DFT results

Co$_2$WSi$_3$ in P-4m2 (+0.8% (001) biaxial strain) was studied in HSE06, where its computed E$_{gap}$ equals 0.7 eV.
Fe$_4$Co$_3$ in I4/mmm was studied in mBEEF, where its computed E$_{gap}$ equals 0.0 eV.
Ba$_2$Ti$_{13}$O$_{22}$ in Cmce was studied in AM05 (remark: doubtful: it includes the strain energy of another functional's geometry), where its formation energy from the elements equals -3.1 eV per atom.
Within WC, AuVS2 in R-3m is found to have a mean density of states in a window of roughly ±0.2 eV centred on E$_F$ of 0.461 states/eV per atom and an average Fermi velocity of 3.706 10⁵ m/s.
Within r2SCAN, Pd$_2$NiGa in P4/mmm is found to have a mean density of states in a window of roughly ±0.2 eV centred on E$_F$ of 0.642 states/eV per atom, an average Fermi velocity of 3.170 10⁵ m/s, a spin polarization near the Fermi level of -65.68 %, a G$_{VRH}$ of 63.92 GPa, a Young's modulus (Voigt–Reuss–Hill average) of 171.7 GPa and a second-order elastic constant C$_{11}$ of 251.2 GPa.
Cu$_2$HgSnSe$_4$ in Fmm2 was studied in r2SCAN, where its cell parameter a equals 8.297 Å, its length of lattice vector b equals 8.303 Å, its lattice parameter c equals 11.48 Å, its crystallographic density D$_x$ equals 6.401 g cm⁻³ and its nearest-neighbor distance averaged over all atoms equals 2.474 Å. As measured, Cu2HgSnSe4 (tetragonal, I-42m) has a density of 6.514 g/cm³ (calculated from lattice parameters, X-ray).
C26H12Se8 in P-1 was studied in rVV10, where its directionally averaged hole effective mass (harmonic mean) equals 1.890 mₑ, its G$_{VRH}$ equals 5.45 GPa, its Young's modulus (Voigt–Reuss–Hill average) equals 14.54 GPa and its Hill-averaged Poisson ratio equals 0.335.
BaYBi in I4/mmm was studied in HSE06, where its mean density of states in a window of roughly ±0.2 eV centred on E$_F$ equals 0.859 states/eV per atom.
Within optB88-vdW, Si2H12B2N2 in P21/c is found to have a directionally averaged hole effective mass (harmonic mean) of 2.502 mₑ.
Y$_3$C$_2$ in R-3m was studied in HSE06, where its computed E$_{gap}$ equals 0.0 eV.
Within MACE-MPA-0 (machine-learned potential), Ta$_3$Bi$_4$ in I4/mmm is found to have a bulk elastic modulus of 26 GPa.
Within r²SCAN+D3(BJ), C$_{14}$H$_{24}$Pb$_2$ in C2/m (remark: doubtful) is found to have a directionally averaged hole effective mass (harmonic mean) of 3.274 mₑ.
CoAg$_3$Ti$_3$Al in C222 was studied in r2SCAN, where its net magnetic moment μ equals 0.4 μB/atom.
rock-salt YN in Fm-3m (-1.5% biaxial strain in the (111) plane, other dimensions held) was studied in r2SCAN, where its energy difference ΔE with respect to the unstrained lattice equals 9.055 meV atom⁻¹ and its ⟨σ$_∥$⟩ (tension positive) equals -6.812 GPa.
C$_2$H$_7$N$_3$O$_2$ in P-1 (at 1 gigapascals) was studied in r²SCAN+D3(BJ), where its electron effective mass equals 3.00 mₑ.
Within TPSS, Cu2SnZnO4 in P2/m (at 16 GPa) is found to have a computed E$_{gap}$ of 0.6 eV.
AuCu3 in I4/mmm (+4.5% uniaxial strain along [001], other dimensions held) was studied in r2SCAN, where its nearest-neighbor distance averaged over all atoms equals 2.646 Å, its distance from copper to the closest atom in its first coordination shell equals 2.646 Å and its d$_{max}$ from Cu to its first coordination shell equals 2.703 Å.
B2 calcium monotelluride (at 1.5 gigapascals) was studied in SCAN, where its average volume per atom equals 29 Å3/atom. Experiment gives CaTe (Fm-3m) at ambient pressure a volume of 31.93 Å³/atom (diffraction).
Within vdW-DF2, MgAs$_2$O$_6$ in P-31m is found to have a G$_{VRH}$ of 73.40 GPa, a Young's modulus (Voigt–Reuss–Hill average) of 183.9 GPa, a second-order elastic constant C$_{11}$ of 296.0 GPa, a second-order elastic constant C$_{12}$ of 114.1 GPa and a second-order elastic constant C$_{13}$ of 46.75 GPa.
InGa$_3$PNBi$_2$ in Pmm2 was studied in HSE06, where its computed E$_{gap}$ equals 0.0 eV.
AlSeCl in Pmmn (at 2 GPa) was studied in LDA, where its computed direct band gap equals 1.290 eV.
Within HSE12, Cu$_2$Cr$_3$TaS$_8$ in R-3m (remark: not the ground state) is found to have an average volume per atom of 18 Å3/atom.
Within HSE06+D3(BJ), C$_{22}$H$_{12}$S$_2$ in P2$_1$ (sheared by +3% between the [010] and [100] axes) (remark: doubtful: the cells may differ in a second way, such as a distortion that only some of them made, so their differences needn't come from the stated change) is found to have a computed direct band gap of 2.009 eV and a directionally averaged hole effective mass (harmonic mean) of 1.467 mₑ.
Fe$_5$CoNi in Cm was studied in GAM, where its mean density of states in a window of roughly ±0.2 eV centred on E$_F$ equals 0.804 states/eV per atom, its spin polarization near the Fermi level equals -64.46 % and its maximum local spin moment equals 2.906 μ_B.
Within r²SCAN-L, Rh$_8$Au in I4/mmm is found to have a mean density of states in a window of roughly ±0.2 eV centred on E$_F$ of 1.648 states/eV per atom.
Within MACE-MPA-0+D3(BJ) (machine-learned potential), SrPb$_3$Ti$_4$O$_{12}$ in Amm2 is found to have a bulk elastic modulus of 107 GPa.
Within PBEsol, Mg$_3$HfTi$_2$Pd$_6$ in Cmmm is found to have an average volume per atom of 16 Å3/atom.
InScB$_2$N$_4$ in P3m1 was studied in MACE-MPA-0 (machine-learned potential), where its formation energy from the elements equals -0.4 eV per atom.
Mn2GeI6 in P-31m was studied in rev-vdW-DF2, where its second-order elastic constant C$_{44}$ equals 6.26 GPa, its maximum local spin moment equals 4.322 μ_B, its E$_{MCA}$ (positive: easy axis, negative: easy plane) equals 0.011 meV atom⁻¹, its MCA energy density (+ easy axis, − easy plane) equals 0.050 MJ/m³, its orbital contribution to the magnetic moment of the most magnetic element equals 0.029 μ_B and its Hill-averaged Poisson ratio equals 0.267.
Sn$_3$Be$_2$Se$_4$Te in R3m (in the unit cell of Cd$_3$Be$_2$Se$_4$Te) was studied in HISS, where its mean density of states in a window of roughly ±0.2 eV centred on E$_F$ equals 0.213 states/eV per atom.
C11b Cr2Al in I4/mmm (+1% uniaxial strain along [100]) was studied in PBEsol, where its computed E$_{gap}$ equals 0.0 eV.
BeCdPb$_2$As$_4$ in I-4 (under uniaxial strain of -3.6% in the [110] direction) was studied in PBEsol, where its computed E$_{gap}$ equals 0.0 eV.